Computed values

TiS2 (space group Pa-3, cubic) / r²SCAN+rVV10 / density of states N(E) averaged over approximately E_F ± 0.4 eV 0.410 states/eV per atom
Zn2SeTe (space group R3m) / PET-OMat-S (machine-learned potential) / single-crystal elastic constant C44 19.91 GPa / VRH Poisson's ratio 0.291 / longitudinal sound velocity v_l (polycrystalline) 3.856 km/s / shear sound speed (polycrystalline) 2.093 km/s / Debye temperature derived from elastic moduli 232.9 K
AlGaY6N8 (space group C2/m, monoclinic) / DFT-PBEsol / mean distance between the gallium site and the 6 closest atoms 2.258 Å
B1 KI / DFT (r2SCAN) / cell volume per atom 44.6 Å3/atom [lab value: volume = 43.78 Å³/atom (diffraction)]